tetragonal HfSi$_3$C$_2$Ge$_2$ [P$\bar{4}$m2]; HSE06; density of states within about 0.2 eV of the Fermi level 0.214 states/eV per atom
monoclinic niobium(IV) telluride, biaxially strained by +4.5% in the (010) plane; r²SCAN; volume 30 Å³ per atom [lab value: unstrained NbTe2 (C2/m): volume 26.20 Å³/atom (diffraction)]
Sr2TiRuO6 [Fm-3m]; PET-OMat-S (machine-learned potential); volume 12 Å³ per atom
monoclinic Zn$_4$La$_4$SiGe$_3$ [C2]; SG4; calculated band gap 0.0 eV
β-dimagnesium diphosphate [C2/m]; mBJ; median energy of the optical transitions 16.35 eV
monoclinic V$_3$Mg$_2$O$_8$ [C2/m]; WC; density of states within about 0.4 eV of the Fermi level 0.306 states/eV per atom; spin polarisation near the Fermi level 52.77 %; largest spin moment on one atom 0.880 μB
CaCr7O12 [Im-3]; r²SCAN; density of states within about 0.4 eV of the Fermi level 0.390 states/eV per atom; spin polarisation near the Fermi level 100 %; largest spin moment on one atom 3.005 μB
tetragonal CuFe$_2$ScZr$_2$ [I4mm]; GAM; calculated band gap 0.0 eV
monoclinic AlGa$_2$In$_3$P$_6$ [Pm], [010], [100] shear strain component = +2.25%; r²SCAN; mean distance to the nearest neighbour 2.405 Å; shortest distance from Al to its first shell of neighbours 2.350 Å; longest distance from Al to its first shell of neighbours 2.414 Å
tetragonal CrRe$_4$Si$_3$ [I4/mcm]; SG4; density of states within about 0.4 eV of the Fermi level 0.784 states/eV per atom
orthorhombic In$_9$Au$_3$SrBa$_2$ [Fmm2]; PBEsol; volume 27 Å³ per atom
orthorhombic InV$_3$N [Cmcm]; r²SCAN; density of states within about 0.2 eV of the Fermi level 0.766 states/eV per atom